compound  space group  case  functional  remark  result  measured
LiH  Fm-3m  -0.8% uniaxial strain along [111]  DFT-PBEsol  without LO-TO splitting  highest optical phonon frequency at Γ 637 1/cm  unstrained LiH (Fm-3m): highest zone-centre phonon 592.4 cm⁻¹
WMo3S8  Imm2  -  DFT (LDA)  doubtful  electron band mass 0.62 m_e  -